Q: What does HSE06 give for orthorhombic MgNiO2 in Pmmm (ε_[001] = -4.5%, uniaxial)?
A: The magnetization M is 0.00 μ_B/atom.

Task: estimate the DD-PBE0 result for EuFCl in P4/nmm.
Answer: magnetization M 2.33 μ_B/atom

Task: estimate the MGGAC result for rhombohedral RbRuF6 in R-3m.
Answer: magnetization M 0.38 μ_B/atom

When Fe0.333Co0.333Ni0.333 (alloy, Fm-3m) is measured, the saturation moment per atom is 1.702 μB (5 K, SQUID magnetometry).
Q: What does PBEsol give for tetragonal FeCoNi in I4mm?
A: The magnetization M is 1.61 μ_B/atom.

In experiments on CrPt3 (Pm-3m), the saturation moment per atom is 0.545 μB (Cu3Au type, 0 K, ordered state).
Q: What does r²SCAN+SOC give for L12 CrPt3 in Pm-3m?
A: The magnetization M is 0.75 μ_B/atom.

Q: What does PBEsol+SOC give for CaMnSi2O6 in R-3 (-3% uniaxial strain along [11-20])?
A: The magnetization M is 0.50 μ_B/atom.

Task: estimate the r²SCAN result for tetragonal MnBeZn2O4 in I-42m (uniaxially strained by -2.4% along [110], zero transverse strain).
Answer: magnetization M 0.62 μ_B/atom

Task: estimate the v2-sregTM result for trigonal Sc2MnNi2Sn in P-3m1 (in the unit cell of Sc2MnRu2Sn).
Answer: magnetization M 0.69 μ_B/atom

Task: estimate the HSE06 result for hexagonal Mn3Si in P6_3/mmc (in the unit cell of Mn3Ge).
Answer: magnetization M 3.13 μ_B/atom

Task: estimate the PBEsol+U result for TmBi2O4Br in P4/mmm (+1.5% biaxial strain in the (001) plane, other dimensions held).
Answer: magnetization M 0.25 μ_B/atom

Q: What does TASK give for FeCo4Pd in P3m1?
A: The magnetization M is 1.79 μ_B/atom.

Q: What does HSE12s give for orthorhombic Co2FeSn3 in Cmmm (remark: not the ground state)?
A: The magnetization M is 1.16 μ_B/atom.

In the lab, unstrained MnNi3 (Cu3Au(L1_2) type, ordered, Pm-3m) shows a saturation moment per atom of 1.1 μB (extrapolated to 0 K, highest reported value).
Task: estimate the HSE06 result for L12 MnNi3 (ε_[110] = -2%, uniaxial).
Answer: magnetization M 1.47 μ_B/atom

Task: estimate the PBEsol result for tetragonal PdNi2Al in P4/mmm (ε_[001] = -0.5%, uniaxial).
Answer: magnetization M 0.16 μ_B/atom

Q: What does HSE06 give for antiperovskite Co3InN?
A: The magnetization M is 0.64 μ_B/atom.

Task: estimate the MS1 result for rhombohedral NiY2GeO6 in R-3.
Answer: magnetization M 0.20 μ_B/atom

Task: estimate the r²SCAN result for cubic TiNbMoCo in F-43m.
Answer: magnetization M 0.10 μ_B/atom

Q: What does HSE06 give for tetragonal V2MnIr3 in P4/mmm?
A: The magnetization M is 1.34 μ_B/atom.

Q: What does r²SCAN give for tetragonal Sr2Fe2OSe2F2 in I4/mmm (under an applied pressure of 4 GPa)?
A: The magnetization M is 0.89 μ_B/atom.

As measured, Fe3Pt (Pm-3m) has a saturation moment per atom of 2.2 μB (Cu3Au (L1_2) type, ordered, extrapolated to 0 K, magnetization).
Q: What does LDA (VWN) give for L12-ordered Fe3Pt?
A: The magnetization M is 2.07 μ_B/atom.

Q: What does AM05 give for tetragonal FePtNi in I4mm (under biaxial strain of +2.4% in the (110) plane, other dimensions fixed)?
A: The magnetization M is 1.29 μ_B/atom.

Experiment gives unstrained VPt3 (Pm-3m) a saturation moment per atom of 0.025 μB (4.2 K, high-field magnetization to 150 kOe).
Task: estimate the r²SCAN+SOC result for VPt3 in Pm-3m (+1% uniaxial strain along [111]) (remark: doubtful).
Answer: magnetization M 0.34 μ_B/atom

Q: What does r²SCAN give for monoclinic TaVPd10 in C2/m (in the unit cell of HfTaPd10)?
A: The magnetization M is 0.15 μ_B/atom.

Q: What does HSE06 give for rhombohedral RbCrF6 in R-3 (-2.4% biaxial strain parallel to (0001))?
A: The magnetization M is 0.12 μ_B/atom.